Calculated properties

r2SCAN with the gap of HSE06, with independent particles run on Mn5Sr5O13 (P4/m, No. 83) finished: film extinction coefficient at 193 nm = 1.08, real part of the film's complex refractive index at 193 nm = 1.92
HSE06 hybrid DFT run on In4HgP4S (R3m, No. 160) finished: calculated min. direct gap = 1.13 eV
r2SCAN meta-GGA run on Y10Ge3Bi3 (P-62m, No. 189) finished: mean atomic volume = 27.1 Å³/atom
HSE06 hybrid DFT run on Cd4MgSe5 (P3m1, No. 156) finished: calculated min. direct gap = 1.70 eV, calculated band gap including spin-orbit coupling = 1.57 eV, crystallographic density Dx = 5.06 g/cm^3, decomposition energy ΔEd (compound minus competing phases) = 2 meV/atom
HSE06 hybrid DFT run on In3AgAs2Te2 (P-4m2, No. 115) finished: calculated min. direct gap = 0.36 eV
Boltzmann equation in the hybrid HSE06 run on β′-molybdic oxide finished: coherence fraction κC/κL at 300 K (HSE06, BTE) = 21.34 %, ratio of κL along the most conductive direction to that along the least conductive at 300 K (Boltzmann transport, HSE06) = 2.42, smallest principal value of the HSE06 BTE lattice thermal conductivity tensor at 300 K = 3.16 W m⁻¹ K⁻¹, HSE06 mean relative line width of the phonon modes at 300 K from the Peierls-Boltzmann equation = 3.37 %, direction-averaged lattice thermal conductivity κ_lat at 300 K from the HSE06 phonon BTE = 4.85 W m⁻¹ K⁻¹, average lattice thermal conductivity at 300 K for a grain size of 20 nm (HSE06) = 3.88 W m⁻¹ K⁻¹
r2SCANh run on AgScSe2 (P-3m1) finished: formation energy from the elements = -1.34 eV per atom
strained cells' levels (r2SCAN, without spin-orbit coupling) run on Bi2Se2S (R-3m, No. 166) finished: hole deformation potential Ξh = 4.7 eV
r2SCAN+U run on Ni2BiBP2O10 (P21/m, No. 11) finished: mean atomic volume = 10.8 Å³/atom [observed: volume = 10.81 Å³/atom (293 K, diffraction)]
r2SCANh run on ScAgS2 (R3m, No. 160) finished: ε(0) = 17.3
Boltzmann equation in the hybrid HSE06 run on HfZnN2 (P3m1, No. 156) finished: coherence fraction κC/κL at 300 K (HSE06, BTE) = 2.04 %, ratio of κL along the most conductive direction to that along the least conductive at 300 K (Boltzmann transport, HSE06) = 1.16, smallest principal value of the HSE06 BTE lattice thermal conductivity tensor at 300 K = 9.11 W m⁻¹ K⁻¹, mean fractional phonon linewidth ⟨Γ/ω⟩ at T = 300 K from HSE06 = 2.9 %, direction-averaged lattice thermal conductivity κ_lat at 300 K from the HSE06 phonon BTE = 10.10 W m⁻¹ K⁻¹
rev-vdW-DF2 run on CuPN2 (I-42d) finished: formation energy from the elements = -0.23 eV per atom
r2SCAN meta-GGA run on scandium sesquisulfide(1 0 2) surface (Fddd, No. 70) finished: E_surf = 0.68 J m-2
r2SCAN+U run on MnO2 (I4/m) finished: shear modulus μ = 51 GPa, E = 136 GPa
r2SCAN meta-GGA run on PtPdBaSb2 (I4/mmm, No. 139) finished: bulk elastic modulus = 84 GPa
r2SCAN+rVV10 run on Fe5Co2 (R-3m) finished: net magnetic moment μ = 2.46 μB per atom
r2SCAN meta-GGA run on Al3FeSc4 (Im-3m, No. 229) finished: formation energy from the elements = -0.35 eV per atom
r2SCAN meta-GGA run on In3CuP2S2(0 0 1) surface (P-4m2, No. 115) (remark: may be polar) finished: E_surf = 0.93 J m-2
HSEsol run on CdSnTeO6 (P312) finished: calculated electronic band gap = 3.35 eV
r2SCAN meta-GGA run on HfTeO5 (P21/c, No. 14) finished: shear modulus μ = 74 GPa, E = 186 GPa
r2SCAN meta-GGA run on lutetium orthoarsenate(0 0 1) surface (I41/a, No. 88) finished: E_surf = 0.93 J m-2
r2SCAN meta-GGA run on Pd2InAl (P4/mmm) finished: net magnetic moment μ = 0.00 μB per atom
r2SCAN+rVV10, harmonic run on Si2Se (Cmcm, No. 63) finished: minimum optical phonon frequency at q = 0 (r2SCAN, imaginary given as negative) = 62 1/cm, maximum Γ-point phonon frequency ω_max (r²SCAN, no non-analytic term correction) = 530 1/cm, lowest phonon frequency at cell-doubling wave vectors from r2SCAN (negative values denote imaginary modes) = 24 1/cm, r2SCAN most negative phonon frequency (0 if no imaginary modes) = 0 1/cm, maximum phonon frequency (r2SCAN) = 530 1/cm, r2SCAN phonon frequency averaged over all modes = 274 1/cm
r2SCAN meta-GGA run on Au6Ca2Si3(10-14) surface (R-3c, No. 167) finished: work function φ = 3.68 eV